Calculated properties

hybrid DFT (HSE06) run on CdNiC2O6 (R-3, rhombohedral), (0001) in-plane biaxial strain of +2%, no out-of-plane cell relaxation finished: largest spin moment on one atom = 1.789 μB, mean in-plane stress, positive in tension = 6.047 GPa
DFT (r2SCAN) run on Mg2Mn3O8 (P6_3mc, hexagonal) finished: largest spin moment on one atom = 2.631 μB
rVV10 run on TiWS2Te2 (P-6m2, hexagonal), -1% strain applied along the [11-20] axis finished: largest spin moment on one atom = 0.126 μB, energy relative to the unstrained cell = 0.593 meV/atom, uniaxial stress, positive in tension = -0.498 GPa
HSEsol run on RbCrF6 (R-3), -3.6% biaxial strain in the (0001) plane, other dimensions held finished: largest spin moment on one atom = 0.885 μB, energy relative to the unstrained cell = 4.456 meV/atom, mean in-plane stress, positive in tension = -1.453 GPa
hybrid DFT (HSE06) run on MgMn3SeSTe2 (Pm) (remark: not the ground state) finished: largest spin moment on one atom = 4.536 μB
DFT (r2SCAN) run on BeMn4Se2Te3 (Cm), on the lattice of BeCd4Se2Te3 finished: largest spin moment on one atom = 4.633 μB
HISS run on MnHfCl6 (R-3, rhombohedral) finished: largest spin moment on one atom = 4.669 μB
r2SCAN+rVV10 run on CaFeOS (Cmc2_1, orthorhombic) finished: largest spin moment on one atom = 3.080 μB
HISS run on V3S2Se3Te (Cm, monoclinic) finished: largest spin moment on one atom = 1.497 μB
DFT (r2SCAN) run on Mg4VO5 (I4/m) (remark: not the ground state) finished: largest spin moment on one atom = 2.360 μB
hybrid DFT (HSE06) run on FeO (iron(II) oxide) (P4_2/mmc, tetragonal), using the CuO cell parameters finished: largest spin moment on one atom = 3.534 μB; vs measured: FeO (Fm-3m): ordered moment = 4.03 μB (for Fe, for the composition Fe₀.₉₉O, at 8 K, by neutron diffraction, on a powder)
HSEsol run on MgCrCl6 (R-3) finished: largest spin moment on one atom = 2.176 μB
DFT (r2SCAN) run on Ba2GdTaO6 (Fm-3m) finished: largest spin moment on one atom = 6.898 μB
SOGGA11-X run on MnHgCl2 (C2/m, monoclinic), biaxially strained by +1.6% in the (010) plane finished: largest spin moment on one atom = 4.577 μB
hybrid DFT (HSE06) run on CrCdGaF6 (P312, trigonal) finished: largest spin moment on one atom = 2.591 μB
DFT (r2SCAN) run on MnBeZn2O4 (I-42m, tetragonal), uniaxial strain ∥ [110]: -2.4%, transverse dimensions constant finished: largest spin moment on one atom = 4.147 μB, energy relative to the unstrained cell = 4.755 meV/atom, uniaxial stress, positive in tension = -6.024 GPa
AM05 run on OsTlCl6 (R-3m, rhombohedral) finished: largest spin moment on one atom = 1.766 μB
AM05+U run on Cu2CrScO4 (P2/m, monoclinic), using the Cu2CrGaO4 cell parameters finished: largest spin moment on one atom = 2.989 μB
DFT (r2SCAN) run on MoI3 (molybdenum triiodide) (C2/m, monoclinic) finished: largest spin moment on one atom = 2.447 μB
DFT (r2SCAN) run on CoSnCl5F (P1, triclinic), under an applied pressure of 2 GPa finished: largest spin moment on one atom = 2.597 μB
r2SCAN+SOC run on NiPSe3 (nickel phosphorus triselenide) (C2/m, monoclinic), biaxially strained by +3.6% in the (001) plane (remark: not the ground state) finished: largest spin moment on one atom = 1.364 μB, largest orbital moment on one atom, in size = 0.072 μB
vdW-DF-cx run on Mg3Sc4Ir (P4/mmm, tetragonal) (remark: doubtful) finished: largest spin moment on one atom = 0.001 μB
v2-sregTM run on Sr2CoZnO2Se2 (P3m1, trigonal), -1% strain applied along the [11-20] axis (remark: not the ground state) finished: largest spin moment on one atom = 2.439 μB
PBEsol+SOC run on SrGdO4 (Cm) finished: largest spin moment on one atom = 6.694 μB, largest orbital moment on one atom, in size = 0.003 μB